Compound & Symmetry & Case & Method & Remark & Calculated smallest direct gap [eV] & experiment \\
\hline
Pb$_2$SnBr$_6$ & R-3m & external pressure of 2 GPa & RS-DDH & - & 3.176 & - \\
Ge6SSeTe4 & P3m1 & - & rVV10 & - & 0.804 & - \\
LiTiRuBi & F-43m & keeping the LiTiRuSb lattice & M08-SO & - & 4.356 & - \\
AlB$_2$N$_3$ & Imm2 & - & DD-r2SCANH & - & 5.558 & - \\
InGaP$_2$ & P3m1 & - & LAK & - & 1.496 & InGaP2 (alloy, F-43m): band gap 1.9 eV (295 K) \\
CsRb$_3$K$_2$As$_2$ & P3m1 & external pressure of 1 GPa & DFT-HSE06 & - & 0.775 & - \\
CsMg4PAs2 & P4/mmm & at 4.5 GPa & HISS & - & 1.838 & - \\
AlIn3N2PAs & P1 & - & optB88-vdW & doubtful: the gap is so narrow that the bands may be crossed or inverted & 0.181 & - \\